First-principles data

Crystal  Symmetry  System  Method  Remark  Result  expt.
ScZrCu₆  P4/mmm  -  PBEsol  -  D(E) averaged from about 0.2 eV below to about 0.2 eV above EF 0.883 states/eV per atom  -
LaNi₂Ag₃  P6/mmm  -  OFR2  -  average volume per atom 17.7 Å^3/atom  -
wurtzite zinc sulfide  -  +6.75% shear, axes [0001] and [112̄0]  PET-OMat-S (machine-learned potential)  -  strain energy 8.467 meV per atom; shear stress component 1.929 GPa  -
SrHOCl  P6₃mc  -  r2SCAN  -  total (electronic + ionic) dielectric constant 6.3  -
hexagonal zinc telluride  P6₃mc  -1.2% biaxial strain parallel to (0001)  PET-OMat-S (machine-learned potential)  -  average volume per atom 29.0 Å^3/atom  unstrained ZnTe (P63mc): volume 27.59 Å³/atom (diffraction)
SrCu₂Te₂  I4/mmm  uniaxially strained by +2.4% along [100], zero transverse strain  BLYP  -  strain energy 3.779 meV per atom; σ (uniaxial, tension positive) 1.839 GPa  -
4H hexagonal silver  -  under uniaxial strain of -1.2% in the [112̄0] direction  PBEsol  -  D(E) averaged from about 0.2 eV below to about 0.2 eV above EF 0.273 states/eV per atom; Fermi-surface average of vF 13.56 10⁵ m/s; σ (uniaxial, tension positive) -1.201 GPa  -
chalcopyrite CuBSe₂  -  under uniaxial strain of -1.5% in the [001] direction  PBEsol  -  softest optical mode frequency at q = 0 (negative if unstable) 71.03 cm^-1; average κL at 300 K 7.821 W/(m·K); lattice contribution to the thermal conductivity normal to the c axis at 300 K 7.657 W/(m·K); lattice contribution to the c-axis thermal conductivity at 300 K 8.148 W/(m·K); mean κ_lat of the monoisotopic crystal at T = 300 K 8.151 W/(m·K)  -
Mn4Pd4BiSb3  P-43m  -  TM  doubtful: it includes the strain energy of another functional's geometry  ΔEf -0.21 eV/atom  -
LiLa₂CuO₂S₂  P4̄m2  +0.8% biaxial strain parallel to (100)  HSE06  -  calculated min. direct gap 3.311 eV  -
Ta₂InC  P6₃/mmc  -  r2SCAN  -  ΔEf -0.49 eV/atom  -
B19 VPt  Pmma  +3% uniaxial strain along [001]  rVV10  -  D(E) averaged from about 0.2 eV below to about 0.2 eV above EF 1.114 states/eV per atom; Fermi-surface average of vF 2.916 10⁵ m/s; strain energy 11.04 meV per atom; σ (uniaxial, tension positive) 8.188 GPa  -
B3P2Sb  P3m1  -0.75% biaxial strain in the (0001) plane  HSE06  -  calculated min. direct gap 2.413 eV  -
Cu₂GaAlS₃Se  P1  fixed Cu₂InAlS₃Se cell  HSE06  -  calculated band-gap energy 2.11 eV  -
MgCuP  P4/nmm  -  PBEsol  -  highest Γ-point phonon frequency of the simulation cell 343.0 cm^-1  -
BaAl₂Zn₂  I4/mmm  -  r2SCAN  -  elastic constant C33 79.79 GPa; elastic constant C44 51.34 GPa; Drude plasma energy ħω_p averaged over directions 5.431 eV; ħω_p,ab 5.840 eV; intraband plasma frequency ωp (E ∥ c) 4.503 eV; ⟨ρλ⟩ (orientational average) 13.73 10⁻¹⁶ Ω m²  -
FeIr3  Fmmm  -  LDA  -  calculated band-gap energy 0.00 eV  -
ScBiO4  C2/c  -  PBEsol  without LO-TO splitting  highest-frequency Γ mode without LO–TO splitting 628 cm^-1  -
BaPdZn2Ga  Imm2  at 2 GPa  HISS+SOC  -  D(E) averaged from about 0.2 eV below to about 0.2 eV above EF 0.413 states/eV per atom  -
Lu₂InSe  R3̄m  fixed Sc₂InSe cell  BLYP  -  calculated band-gap energy 0.00 eV  -
Na₂InSbI₃Br₃  P1  -  r2SCAN  -  average volume per atom 37.7 Å^3/atom  -
HfNb₃P₄  Pm3̄m  -  PET-OMAD-S (machine-learned potential)  -  longitudinal acoustic velocity (polycrystalline average) 5.672 km/s; speed of sound (shear waves, polycrystal) 2.712 km/s; Debye temperature from elastic constants 358.3 K  -
MgZn₃S₄  R3m  -  HSE06  -  calculated band-gap energy 3.42 eV  Zn0.75Mg0.25S (alloy, P63mc): band gap 3.95 eV (film, 300 K, optical transmission)
GaAlN2  P4/nmm  -  SG4  -  average volume per atom 8.8 Å^3/atom  -
LiNbO3-type MgTiO3  R3c  +1% biaxial strain in the (10-10) plane  PBEsol  -  average volume per atom 10.3 Å^3/atom  unstrained MgTiO3 (R-3): volume 10.25 Å³/atom (diffraction)
BaSrScNbO₆  Cm  +1% biaxial strain parallel to (001)  TASK  -  calculated min. direct gap 3.852 eV  -
Ga₃AlBAs₅  R3m  -  PBEsol  without LO-TO splitting  highest-frequency Γ mode without LO–TO splitting 606 cm^-1  -
Hf2SnSe6  R-3  -  rVV10  -  D(E) averaged from about 0.2 eV below to about 0.2 eV above EF 0.229 states/eV per atom  -
Mn3Co4Si  I4/mmm  -  PET-OMat-S (machine-learned potential)  -  compression modulus 212 GPa  -
Pb3HgSe3Te  R3m  -  optB88-vdW  -  orientationally averaged effective hole mass (harmonic average) 0.788 mₑ  -
AlSiCN  P3m1  under uniaxial strain of -2.4% in the [112̄0] direction  AM05  -  strain energy 7.860 meV per atom; σ (uniaxial, tension positive) -10.08 GPa  -
MoPtAl2  P4/mmm  -3% biaxial strain in the (001) plane, other dimensions held  PET-MAD-S 1.6 (machine-learned potential)  -  softest optical mode frequency at q = 0 (negative if unstable) 138.7 cm^-1  -